Simulation summary

Crystal; Symmetry; System; Method; Remark; Result; measured
LuMoO₄; P2/c; spin-unpolarized; r²SCANh; -; theoretical density 8.00 g/cm3; -
HfZr₃N₄; P3̄m1; -; DFT-PBEsol; -; "phonon-limited electrical resistivity at 300 K in the lowest-resistivity direction 13.80 μΩ cm; ratio of the largest to the smallest principal resistivity 2.55; phonon-limited electrical resistivity at 77 K from the Ziman formula 1.69 μΩ cm; phonon-limited TCR at 300 K 0.459 % per K; Drude scattering time τ at 300 K 33.0 fs; ħω_p (PBEsol) 2.53 eV"; -
Li₃FeV₄O₁₂; P1; -; r²SCAN+U; -; mean atomic volume 11.9 Å^3/atom; -
Ti₄VN₄; I4/m; -; DFT (r2SCAN); -; mean atomic volume 10.3 Å^3/atom; -
Li3Ga2; R-3m; -; phonons alone in r²SCAN, at 300 K; -; r2SCAN electron mean free path at 300 K 12.8 nm; -
LiBeAs; P4/nmm; -; DFT (r2SCAN); -; mean atomic volume 14.4 Å^3/atom; volume = 14.57 Å³/atom (diffraction)
Cs₂LiTaTe₄; Fddd; -; an independent-particle absorption spectrum (r²SCAN+rVV10, shifted to HSE06's gap); -; "theoretical absorption onset offset E_onset − E_g 0.18 eV; Δn at 589 nm 0.311; 589 nm refractive index 2.69"; -
La₂Hg₃Sn₃; Pmmm; -; DFT (r2SCAN); -; mean atomic volume 26.9 Å^3/atom; -
HoBiS₃(112̄0) surface; R3c; -; DFT (r2SCAN); -; surface energy γ 0.63 J m⁻²; -
Sr₂YAg₅Se₆; C2/m; start: r²SCAN, carriers: electrons; G0W0 from r²SCAN; -; "G0W0 electron effective mass along the lightest direction 0.16 m0; G₀W₀ conduction-band effective mass in the heavy-mass direction 0.27 m0; assured electron DOS mass m_de from one-shot GW 0.21 m0; n-type Fermi surface complexity factor N_v*K* from G0W0 1; assured Fermi surface complexity factor for electrons from G0W0 1"; -
Sc4As3S; Pm-3m; -; DFT (r2SCAN); -; electrical resistivity due to phonon scattering at 300 K in the direction of highest conductivity (r²SCAN plus any spin-orbit coupling correction) 19.27 μΩ cm; -
dysprosium; P6₃/mmc; -; optB86b-vdW; 4f levels left out; theoretical band gap E_g 0.00 eV; Dy (phase not stated): band gap = 0 eV (metallic, no gap)
Ti₂Mo₃; I4/mmm; spin-orbit: if heavy; anisotropic Eliashberg theory in r²SCAN; -; anisotropic Migdal–Eliashberg critical temperature T_c (r²SCAN, SOC-corrected where applicable) 14.5 K; -
Ba2Cd6Ge3; P-62m; -; DFT (r2SCAN); -; mean atomic volume 25.8 Å^3/atom; -
CuMn2O5; C2/c; -; r²SCAN+U; -; "modulus of elasticity in shear 99 GPa; E-modulus 253 GPa"; -
tetragonal gamma-lithium aluminate; -; -; DFT (r2SCAN); -; "r2SCAN phonon thermal conductivity in the a direction at 300 K from Boltzmann transport theory 17.24 W/mK; component of the lattice thermal conductivity tensor along b at 300 K (DFT-r2SCAN, BTE) 17.24 W/mK; κ_L along c at 300 K (r2SCAN-BTE) 21.61 W/mK; r2SCAN BTE mean free path Λ_50 at 50% thermal conductivity accumulation at 300 K 75.4 nm; direction-averaged phonon thermal conductivity of the isotopically pure crystal at 300 K from the Boltzmann transport equation with r2SCAN 18.87 W/mK; four-phonon scattering fraction for heat-carrying modes at 300 K from the Boltzmann transport equation with r2SCAN 5.0 %"; thermal conductivity = 13.5 W/(m K) (300 K, experimental value quoted from Ortiz et al.)
alpha-manganese molybdate; -; temperature: 300, grain: 20; Boltzmann equation in PET-OMat, on a structure that the potential relaxed and DFT didn't; without scattering by spins; "lattice thermal conductivity along the b axis at 300 K from the Boltzmann transport equation with a machine-learning potential 1.11 W/mK; c-axis κ_lat at 300 K from Boltzmann transport with a machine-learned force field 1.45 W/mK; average lattice thermal conductivity at 300 K for a grain size of 20 nm (BTE, machine-learning potential) 1.01 W/mK"; -
MgHfO3; R-3; wavelength: 213, thickness: 1200, diameter: 40, bias: 3, gap: HSE06, bands: semilocal, hole mobility: 2; a device simulation on DFT inputs; with an input set by hand; hole mobility in the photodiode 2.0 cm² V⁻¹ s⁻¹; -
BaSr₃O₄; Cmmm; -; hybrid DFT (HSE06); -; theoretical band gap E_g 4.16 eV; -
CaVO2; I41/amd; -; Meep, on r²SCAN+U with the gap of HSE06; -; "WGP extinction ratio at 365 nm 0.0 dB; pass-axis transmittance of the wire grid at 365 nm 96 %"; -
layered perovskite Sr2MoO4; I4/mmm; -; DFT (r2SCAN); -; net magnetization 0.00 μB/atom; -
ZnAl₂Si; P4/mmm; -; r²SCAN+rVV10; -; net magnetization 0.00 μB/atom; -
MgZn₄O₅; Cmc2₁; temperature: 300, mass of: Mg, mass: 65.4; Boltzmann equation in the hybrid HSE06, with Mg's mass set to 65.4; -; "κ_C/(κ_P + κ_C) at T = 300 K (phonon BTE, HSE06, mass substitution on one element) 2.05 %; Γ_4ph/Γ_total of heat-carrying modes (300 K, BTE, HSE06, modified mass for one element) 9.9 %; Λ_50% of κ_L accumulation (300 K, BTE, HSE06, one element's mass changed) 187.3 nm; a-axis phonon thermal conductivity κ_ph at T = 300 K from HSE06 Boltzmann transport with one element's mass artificially changed 37.16 W/mK; lattice thermal conductivity along the b axis at 300 K from the Boltzmann transport equation in HSE06 with the atomic mass of one element changed 42.94 W/mK; κ_ph parallel to c at 300 K from the Peierls–Boltzmann equation at the HSE06 level, with one element assigned a different mass 49.46 W/mK"; -
La₃Mg₇In₄(112) surface; C2/m; -; r²SCAN+rVV10; -; surface energy γ 0.97 J m⁻²; -